Computed values

Crystal & Symmetry & Case & Functional & Remark & Result & experimental value \\
\hline
FeCaSrN$_{2}$ & C2/m, no. 12 & - & AK13 & - & net magnetization 0.0 μB/atom & - \\
Ti2WPt3 & P3m1 & at 6 GPa & r2SCAN-L & - & net magnetization 0.2 μB/atom & - \\
ordered Sr$_{3}$Al$_{0.5}$Ga$_{0.5}$O & P4/mmm, no. 123 & P4/mmm order with 67% unlike pairs & HISS & - & N(E) within ~0.4 eV of E$_{F}$ 0.572 states/eV per atom & - \\
trilithium niobate & C2/m, no. 12 & - & DFT-HSE06 & - & calculated minimum vertical band gap 3.873 eV & - \\
NiLiBaF$_{6}$ & C2, no. 5 & - & DFT-PBEsol & - & mean atomic volume 14 A^3/atom & - \\
montroydite (mercury monoxide) & - & -2.4% uniaxial strain along [010] & MS1 & - & calculated energy gap 1.3 eV & unstrained HgO (Pnma): band gap 1.9 eV (powder) \\
Nb$_{2}$CuLaO$_{7}$Cl & P4/mmm, no. 123 & - & DFT-HSE06 & - & max. atomic spin moment m$_{s}$ 0.766 Bohr magnetons & - \\
CoIrMnGe & F-43m, no. 216 & - & DFT-r2SCAN & - & C$_{12}$ 183.6 GPa; C$_{44}$ 112.2 GPa; max. atomic spin moment m$_{s}$ 3.545 Bohr magnetons; ν$_{VRH}$ 0.336; polycrystalline longitudinal sound velocity 5.150 km/s; transverse elastic wave velocity in the polycrystal 2.561 km/s & - \\
SnSiFe6Ge4 & P6/mmm & - & MACE-MPA-0 (machine-learned potential) & - & frequency of the lowest Γ-point optical mode (negative values denote imaginary frequencies) 74.31 cm⁻¹ & - \\
Chevrel-phase AgMo$_{6}$Se$_{8}$ & - & - & DFT-HSE06 & - & mean atomic volume 21 A^3/atom & - \\
PdWNb$_{6}$ & I4/mmm, no. 139 & - & SevenNet-0 (machine-learned potential) & without LO-TO splitting & top zone-centre optical mode 192 cm⁻¹ & - \\
Ta5AgIn4 & P4/mmm & on the lattice of Hf5AgIn4 & DFT-r2SCAN & - & N(E) within ~0.2 eV of E$_{F}$ 0.572 states/eV per atom & - \\
silver gallium ditelluride & P-4m2, no. 115 & - & r2SCAN+SOC & doubtful: the gap is so narrow that the bands may be crossed or inverted & calculated energy gap 0.0 eV & AgGaTe2 (chalcopyrite, I-42d): band gap 1.32 eV (298 K, direct) \\
MnSn6 & Cmcm & - & DFT-r2SCAN & - & N(E) within ~0.4 eV of E$_{F}$ 0.530 states/eV per atom; spin polarization ratio near the Fermi energy -6.77 %; max. atomic spin moment m$_{s}$ 3.894 Bohr magnetons & - \\
CuNi$_{2}$Ir$_{3}$ & P4mm, no. 99 & - & BEEF-vdW & - & N(E) within ~0.2 eV of E$_{F}$ 1.547 states/eV per atom & - \\
NiTi & P-3 & +2% biaxial strain in the (0001) plane & DFT-HSE06 & - & mean atomic volume 14 A^3/atom & unstrained NiTi (P-3): volume 13.66 Å³/atom (diffraction) \\
Pt$_{3}$WS$_{8}$ & C2/m, no. 12 & - & r2SCAN+rVV10 & - & E$_{f}$ -0.5 eV per atom & - \\
C15 Ni$_{2}$Np & - & - & r2SCAN+SOC & - & net magnetization 1.2 μB/atom & saturation moment per atom 0.333 μB (cubic Laves phase (MgCu2 type), magnetization) \\
PbCoS2 & P4/nmm & spins ferromagnetic & DFT-PBEsol & - & mean atomic volume 18 A^3/atom & - \\
anhydrous magnesium chloride & - & 2D sheet, +1% biaxial strain in its plane & PET-MAD-S 1.6 (machine-learned potential) & - & frequency of the lowest Γ-point optical mode (negative values denote imaginary frequencies) 152.9 cm⁻¹ & - \\
C$_{12}$H$_{18}$Cd$_{2}$Cl$_{4}$N$_{6}$S$_{2}$ & P-1, no. 2 & - & PET-OMat-S+D3(BJ) (machine-learned potential) & - & mean atomic volume 12 A^3/atom & volume 12.17 Å³/atom (150 K, diffraction) \\
ordered Hf$_{1.5}$Zr$_{1.5}$N & R32, no. 155 & - & N12 & - & N(E) within ~0.2 eV of E$_{F}$ 0.755 states/eV per atom & - \\
TlY$_{3}$Mg$_{2}$ & P-3m1, no. 164 & - & DFT-r2SCAN & - & calculated density 5.301 g/cc; mean nearest-neighbour distance 3.203 angstrom; a-axis length 5.351 angstrom; c lattice constant 6.564 angstrom; average Tl-site bond length (8 nearest neighbors) 3.273 angstrom & - \\
Li2HgSiS2Se2 & Fmm2 & - & DFT-HSE06 & - & calculated minimum vertical band gap 2.552 eV & - \\